DFT results

- WC-type NbN, -0.5% uniaxial deformation along [0001]: LDA volume 10.4 Å³/atom [expt.: unstrained NbN (P-6m2): volume 10.44 Å³/atom (diffraction)]
- ordered Cs₀.₇₅Rb₀.₂₅Cl (No. 65): GGA-PBE volume 35.9 Å³/atom
- TiCr₃N₄ (No. 221): GGA-PBE volume 9.1 Å³/atom
- Pb2SSe (R-3m), +3% biaxial strain in the (11-20) plane: GGA-PBEsol volume 28.6 Å³/atom
- Al2Ti (Immm): GGA-PBE volume 16.4 Å³/atom [expt.: Al2Ti (Cmmm): volume 16.09 Å³/atom (diffraction)]
- CsTe₂O₆ (No. 227): GGA-PBE volume 16.4 Å³/atom [expt.: volume 15.27 Å³/atom (233 K, diffraction)]
- SrTiB₄C₄ (No. 83): GGA-PBEsol volume 9.7 Å³/atom
- Co2Pd (P-3m1): SCAN volume 12.2 Å³/atom
- Ag₂CuSn (No. 25), +1% uniaxial deformation along [001]: LDA volume 16.5 Å³/atom
- ordered Sn₀.₂₅Ge₀.₂₅Si₀.₅Se₂ (No. 47): GGA-PBEsol volume 23.2 Å³/atom
- LiBiZr2O6 (P4/mmm): MACE-MPA-0+D3(BJ) (machine-learned potential) volume 14.2 Å³/atom
- HfCoNiSi2 (I-4m2), +1% uniaxial strain along [110]: PET-OMat-S (machine-learned potential) volume 13.5 Å³/atom
- SnSSe (No. 10), +1% uniaxial deformation along [001]: PBE+D3(BJ) volume 24.2 Å³/atom
- Co₆HfZr₂Si₆ (No. 12), +1.6% (001) biaxial strain: GGA-PBEsol volume 13.4 Å³/atom
- ordered Ta₀.₅Nb₀.₅O₂ (No. 65), at a pressure of 5 GPa: PET-OMat-S (machine-learned potential) volume 11.9 Å³/atom
- Pb3SSe2 (Immm): GGA-PBEsol volume 27.5 Å³/atom
- NaLi₂F₃ (No. 10), +1% (010) biaxial strain: PET-MAD-S 1.6 (machine-learned potential) volume 9.7 Å³/atom
- Nb₄CN₃ (No. 65): GGA-PBE volume 11.0 Å³/atom
- Ba₂VGe₂O₈ (No. 100): PBE+U volume 16.3 Å³/atom
- W4S3Se5 (Cm), -1.5% biaxial strain in the (100) plane: PBE+D3(BJ) volume 18.5 Å³/atom
- ordered Si₀.₅Ge₀.₅ (No. 194), at a pressure of 4 GPa: GFN1-xTB (tight binding) volume 17.9 Å³/atom
- KHgCl₃ (No. 221): r²SCAN volume 29.4 Å³/atom
- Hg2MgS2Se (I-4m2): PET-OMAD-S (machine-learned potential) volume 25.4 Å³/atom
- NaCl-type BaSe, -0.75% (001) biaxial strain: GGA-PBEsol volume 35.1 Å³/atom [expt.: unstrained BaSe (Fm-3m): volume 35.94 Å³/atom (diffraction)]